DFT results

With GGA-PBEsol, we obtain for trigonal diniobium nitride in P-3m1 a DOS near E<sub>F</sub> (about ±0.4 eV) of 0.459 states/eV per atom.

With GGA-PBE, we obtain for the (100) surface of tetragonal Zn<sub>5</sub>S<sub>4</sub>Te in I-4m2 (film thickness 3.9 Å) (remark: doubtful: the cells may differ in a second way, such as a distortion that only some of them made, so their differences needn't come from the stated change) a conduction band minimum below the vacuum level of 3.16 eV.

Calculations on the (11-20) surface of ferroelectric lithium niobate in R3c (film thickness 10.4 Å) with HSE06@PBE yield a theoretical energy band gap of 5.04 eV. When bulk LiNbO3 (R3c) is measured, the band gap is 3.76 eV (powder, diffuse reflectance).

Calculations on the (001) surface of orthorhombic tungsten molybdenum silicide (W<sub>2</sub>MoSi<sub>6</sub>) in C222 (film thickness 13.2 Å) with SevenNet-0 (machine-learned potential) yield a surface energy σ of 1.09 J/m^2.

Calculations on a neutral Se interstitial in Pt5S2Se8 in P-3m1 (45-atom cell) with GFN1-xTB (tight binding) yield a DOS near E<sub>F</sub> (about ±0.4 eV) of 0.346 states/eV per atom.

Calculations on hexagonal intermetallic Mn<sub>3</sub>Pt in P6<sub>3</sub>/mmc with GGA-PBEsol (remark: doubtful) yield a DOS near E<sub>F</sub> (about ±0.2 eV) of 0.560 states/eV per atom.

With r²SCAN, we obtain for a (100) film of Zr2Zn (about 8 Å thick) a theoretical energy band gap of 0.00 eV.

With GGA-PBE, we obtain for the (100) surface of BaSrTiO4 in I4mm (3.9 Å film) a conduction band minimum below the vacuum level of 1.12 eV.

With AM05, we obtain for the (10-10) surface of NiAs-type MgTe in P63/mmc (18.3 Å film) a conduction band minimum below the vacuum level of 4.40 eV.

Calculations on a substitutional antimony impurity at the selenium site (site 3 of 4) in trigonal indium gallium selenide (InGa<sub>3</sub>Se<sub>4</sub>) in P3m1 (6.25% Sb doping, -1% biaxial strain in the (0001) plane) with PBE+D3(BJ) (remark: doubtful: the moment doesn't fit the electron count, so bands are partly filled on this k-mesh) yield a cell spin magnetic moment of 0.557 Bohr magnetons and a maximum atom-resolved spin moment of 0.137 Bohr magnetons.

With GGA-PBEsol, we obtain for zinc blende ZnS a unit-cell edge length a of 5.358 Å, a ρ<sub>calc</sub> of 4.207 g/cc, an average nearest-neighbor distance ⟨d<sub>NN</sub>⟩ of 2.320 Å and a mean nearest-neighbour (NN) distance of zinc for a coordination number of 4 of 2.320 Å. In experiments on it, a = 5.41 Å (cubic, 300 K) and the density is 4.09 g/cm³ (sphalerite).

With r²SCAN, we obtain for rhombohedral scandium bismuth aluminum oxide (ScBi<sub>2</sub>AlO<sub>6</sub>) in R3 a m<sub>e</sub>* of 0.54 m0.

Calculations on a substitutional cadmium impurity at the bismuth site in tetragonal Bi<sub>2</sub>YO<sub>4</sub>Cl in P4/mmm (25% Cd substitution) with GGA-PBEsol (remark: doubtful) yield a cell spin magnetic moment of 0.423 Bohr magnetons and a maximum atom-resolved spin moment of 0.071 Bohr magnetons.

Calculations on the (10-10) surface of anti-CdI2-type silver(I) oxide (film thickness 11.1 Å) with GGA-PBE yield a surface energy σ of 0.70 J/m^2.

With GGA-PBE, we obtain for tetragonal intermetallic In<sub>3</sub>Ga<sub>2</sub> in I4/mmm (remark: doubtful) a DOS near E<sub>F</sub> (about ±0.4 eV) of 0.378 states/eV per atom.

With GGA-PBE, we obtain for the (11-20) surface of rhombohedral cadmium zinc selenide (CdZnSe<sub>2</sub>) in R3m (film thickness 4.2 Å) an average nearest-neighbor distance ⟨d<sub>NN</sub>⟩ of 2.454 Å, a slab thickness between the outermost nuclei of 2.709 Å and a min. internuclear distance of 2.398 Å.